Crystal  Symmetry  Case  Theory  Remark  Calculated Eg^dir [eV]  observed
BeBr2  Ibam  -  revTPSS  it relaxed far from the starting structure  5.74  -
monoclinic Rb3Nb2AsSe11  #9  on the r2SCAN+rVV10 structure  CAM-B3LYP  -  4.66  -
zinc blende beryllium telluride  -  on the r2SCAN structure  CAM-B3LYP  -  7.26  smallest direct gap = 4.1 eV (298 K)
tetragonal KAg2SbS4  #121  -  HSE06  -  2.37  -
monoclinic potassium indium selenide (KInSe2)  #15  on the r2SCAN+rVV10 structure  G0W0@HSE06  -  3.31  KInSe2 (C2/c): band gap = 2.71 eV (film, UV/visible spectroscopy)
chalcopyrite LiGaTe2  I-42d  -  optB88-vdW  -  1.53  band gap = 2.41 eV
Tl2CdSnSe4  I-42m  -  HSE06+D3  -  0.94  band gap = 1.39 eV (optical)
tetragonal CsAuCl3 perovskite  #139  on the r2SCAN+rVV10 structure  G0W0@r2SCAN  -  1.18  -
tetragonal lanthanum oxybromide  #129  -  HSE06+D3  -  5.07  optical gap = 5.35 eV (powder, diffuse reflectance edge)
cadmium telluride  -  on the r2SCAN+rVV10 structure  HSE06  -  1.57  band gap = 1.44 eV
cubic yttrium(III) oxide  #206  on the r2SCAN structure  r2SCAN0  -  6.71  band gap = 5.6 eV (cubic)
alpha-MgH2  P42/mnm  on the r2SCAN structure  CAM-B3LYP  -  9.07  -